First-principles data

1. Cs2BrCl (R-3m), (11-20) slab, 7.5 Å thick film: HSE06@PBE theoretical Eg (direct) 4.862 eV
2. Na2Au (I4/mcm): PET-OMAD-S (machine-learned potential) average volume per atom 24.6 Å3/atom [experiment: volume = 25.31 Å³/atom (diffraction)]
3. orthorhombic PdSn, (001) slab, 12.6 Å thick film: LDA electronic DOS in a window of about ±0.2 eV centered on the Fermi energy 0.480 states/eV per atom
4. Cs2SiF6 (cesium silicofluoride) (Fm-3m): LDA average volume per atom 17.5 Å3/atom [experiment: volume = 19.52 Å³/atom (diffraction)]
5. Ti4Co4SbAs3 (P-43m): PBE linear birefringence (e-ray index minus o-ray index) 0.000
6. RbLiO (P63/mmc), Pb substituting for Li, 1 in 8: PBEsol (remark: doubtful) net magnetic moment of the simulation cell (spin only) 1 Bohr magnetons
7. CuCrS2 (R3m), (11-20) surface, 7.0 Å film: MACE-MPA-0 (machine-learned potential) surface energy 0.51 J/m^2
8. InAs (indium monoarsenide), film, in (110) orientation,, thickness ≈ 11 Å: PBE VBM depth below vacuum 4.57 eV